crystal & symmetry & functional & remark & result & measured \\
\hline
Cu2BiSr4TlO10 & I4/mmm, #139 & r2SCAN meta-GGA & - & volume 14 Å³ per atom & - \\
TaSbO4 & Cmcm & DFT (PBE) & - & energy of formation -2.2 eV per atom & - \\
GaFe3Mn6 & I41md, #109 & r2SCAN meta-GGA & - & volume 13 Å³ per atom & - \\
TiAgO2F & Pnma, #62 & HSE06 hybrid DFT & - & calculated least direct gap 2.62 eV & - \\
Be5BCN3 & P-6m2 & HSE06 hybrid DFT & - & volume 7 Å³ per atom & - \\
Pb(OH)2 & Pmn21 & r2SCAN+rVV10 & - & density 6.62 g/cm³; energy above competing phases 51 meV/atom; cohesive energy 3.80 eV/atom & Pb(OH)2 (phase not stated): density = 5.69 g/cm³ \\
VCdI4 & Cm, #8 & r2SCAN+rVV10 & the magnetic order is undecided & largest atomic moment 2.67 μB; magnetisation 0.14 T; lead of parallel spins over the best other order 0.0 meV per magnetic atom & - \\
monoclinic MoMnSr2O6 & - & r2SCAN+U & - & largest atomic moment 4.16 μB; magnetisation 0.00 T; lead of parallel spins over the best other order -14 meV per magnetic atom & ordered moment = 4.17 μB (for Mn, 1.8 K, neutron powder diffraction) \\